Simulation summary

With HSE06@PBE, we obtain for tetragonal KAgCl2 (potassium dichloroargentate) [P4/mmm] a theoretical minimum vertical band gap of 4.219 eV. With DFT-PBEsol, we obtain for trigonal AlBN2 [P3m1] ((0001)-plane biaxial strain: -1.5%) a theoretical minimum vertical band gap of 4.033 eV. Calculations on tetragonal Rb2CsScF6 [I4/m] ((110)-plane biaxial strain: +2.4%) with DFT (LDA) yield a theoretical minimum vertical band gap of 5.806 eV. Calculations on STAS (Sr3Al3Si2TaO14) with DFT-HSE06 yield a theoretical minimum vertical band gap of 6.468 eV. Calculations on MgZn3O4 [I-42m] (+2.4% biaxial strain in the (001) plane) with PBE+U yield a theoretical minimum vertical band gap of 1.758 eV. In the lab, Mg0.25Zn0.75O (alloy, wurtzite, P63mc) shows a band gap of 3.8 eV (film, 300 K, optical absorption). With HSE06@PBE, we obtain for orthorhombic GaAl2Sb3 [Imm2] (under uniaxial strain of +1.5% in the [010] direction) a theoretical minimum vertical band gap of 1.496 eV. With GW (G0W0 from PBE), we obtain for t-zirconium dioxide (under uniaxial strain of +2.4% in the [110] direction) a theoretical minimum vertical band gap of 5.430 eV. Experimentally, ZrO2 (tetragonal, P42/nmc) has a smallest direct gap of 5.87 eV (film, nanostructure, 5 nm layers in Al2O3 nanolaminate, Al2O3 absorption subtracted, optical transmission and reflection). Calculations on a nanosheet of SnGeBi4Se4Te4 with HSE06@PBE (remark: doubtful: the step to a band edge, which was taken from another method's bands, may not hold here) yield a theoretical minimum vertical band gap of 0.522 eV.